## tetragonal NiPd5Si3 [#119]
PET-OMat-S (machine-learned potential) results
c44: 39.96 GPa
Poisson's ratio from the Hill-averaged bulk and shear moduli: 0.393
isotropic aggregate VP: 4.971 km/s
transverse sound velocity vt of the polycrystalline aggregate: 2.090 km/s
Debye temperature ΘD from the average sound velocity: 284.4 K

## CuMnS2 [P63/mmc]
PBEsol+SOC results
DOS within ~0.2 eV of EF: 0.372 states/eV per atom
maximum site-projected spin moment: 2.011 μ_B
largest orbital moment magnitude on any atom: 0.010 μ_B

## monoclinic Ag7Ni [#12]
HISS results
average volume per atom: 16.8 Å3/atom

## LaH2Cl [R-3m]
DD-r2SCANH results
theoretical energy gap: 3.95 eV

## Sr2Mg2SiGe [Ima2]
vdW-DF-cx results
remark: doubtful: it includes the strain energy of another functional's geometry
configurational energy (P4mm ordering taken as zero): -0.067 meV atom⁻¹

## monoclinic WSnS4 [#8], using the WSnSe4 cell parameters
r2SCAN+rVV10 results
remark: doubtful: the result may have an error that comes from the set-up or the analysis
mean distance between the S site and its first-shell neighbors: 2.522 Å

## monoclinic SrSnP2O8 [#12]
SevenNet-l3i5 (machine-learned potential) results
Hill shear modulus: 40.61 GPa
Young's modulus (Voigt–Reuss–Hill average): 100.9 GPa
Poisson's ratio from the Hill-averaged bulk and shear moduli: 0.243
isotropic aggregate VP: 5.514 km/s
transverse sound velocity vt of the polycrystalline aggregate: 3.214 km/s
Debye temperature ΘD from the average sound velocity: 440.9 K

## orthorhombic Ba2CuO3 [#71], -2.4% axial strain in the [010] direction
GGA-PBEsol results
average volume per atom: 16.4 Å3/atom

## cubic RbMnCl3
r2SCAN meta-GGA results
bulk modulus B: 36 GPa

## cubic IrPb2 [#225]
OFR2 results
average volume per atom: 23.9 Å3/atom

## RbPrTe2 [R-3m]
PBEsol+U+SOC results
theoretical energy gap: 0.98 eV

## ScAgSe2 [R-3m]
RPA@r2SCAN results
ΔHf: -1.23 eV per atom

## tetragonal Li5HCl4 [#139], +1% axial strain in the [110] direction
r2SCAN meta-GGA results
average volume per atom: 15.4 Å3/atom

## alpha-Sn2P2O7
r2SCAN meta-GGA results
average volume per atom: 15.3 Å3/atom
expt.: Sn2P2O7 (P-1): volume 15.19 Å³/atom (293 K, diffraction)

## tetragonal BaAuZn2Ga [#107]
MACE-MPA-0 (machine-learned potential) results
average volume per atom: 23.1 Å3/atom

## tetragonal Nb3Ru4Pt [#139]
PET-OMat-S (machine-learned potential) results
average volume per atom: 15.9 Å3/atom

## triclinic C14H14N4O4 [#2], P = 2 GPa
HSE06+D3(BJ) results
theoretical energy gap: 3.10 eV

## tetragonal SrVNiAs2 [#119]
MACE-MPA-0 (machine-learned potential) results
ΔHf: -0.70 eV per atom

## Cu7PtAu [Imm2], +0.8% biaxial strain in the (100) plane
PET-MAD-S 1.6 (machine-learned potential) results
E_strained − E_unstrained: 1.150 meV atom⁻¹
half-trace of the in-plane stress tensor (compression negative): 1.848 GPa

## tetragonal RuIrNi3Al5 [#99]
PET-OMAD-S (machine-learned potential) results
average volume per atom: 12.4 Å3/atom

## As2S2Se [Immm]
DFT-LDA results
ΔHf: -0.12 eV per atom

## cubic LiNbPtZn [#216]
DFT-LDA results
directionally averaged hole effective mass (harmonic mean): 0.202 mₑ
Hill shear modulus: 78.58 GPa
Young's modulus (Voigt–Reuss–Hill average): 205.2 GPa
c11: 225.3 GPa
c12: 150.8 GPa

## cubic Rb2InBiBr6 [#225]
HSE06 hybrid DFT results
absorption edge at α = 10 μm⁻¹: 2.163 eV
optical reflectivity at a wavelength of 589 nm: 20.64 %
refractive index at 589 nm: 2.588
optical extinction coefficient at a wavelength of 589 nm: 0.413
refractive index at 193 nm: 1.323
optical extinction coefficient at a wavelength of 193 nm: 0.710

## cubic FeNi [#221]
GGA-PBEsol results
magnetization M: 1.75 μB/atom
expt.: FeNi (alloy, Fm-3m): saturation moment per atom 1.64 μB (magnetic induction)

## GeScGaTe4, sheet
DFT-LDA results
DOS within ~0.2 eV of EF: 0.403 states/eV per atom

## cubic TlAt [#225]
PET-MAD-S 1.6 (machine-learned potential) results
average volume per atom: 46.8 Å3/atom

## tetragonal LiCd2GaSe4 [#121]
HSE06 hybrid DFT results
theoretical density: 4.880 g/cm3
average nearest-neighbour interatomic distance: 2.500 Å
a: 6.027 Å
length of lattice vector c: 11.57 Å
mean bond length between the Se site and its 4 nearest neighbours: 2.579 Å

## C20H28Se4 [P-1], on the lattice of C20H28S4
HSE06+D3 results
theoretical energy gap: 1.83 eV

## CsBe4Sb3 [P4/mmm]
SevenNet-0 (machine-learned potential) results
ΔHf: -0.01 eV per atom

## hexagonal TiCu2Al [#194]
HSE06 hybrid DFT results
remark: doubtful: it includes the strain energy of another functional's geometry
ΔHf: -0.22 eV per atom

## monoclinic ordered Hf0.25Zr1.75BN [#8]
OFR2 results
remark: doubtful: it includes the strain energy of another functional's geometry
ΔHf: -1.38 eV per atom

## monoclinic Os2Ir [#12]
DFT-LDA results
DOS within ~0.2 eV of EF: 0.780 states/eV per atom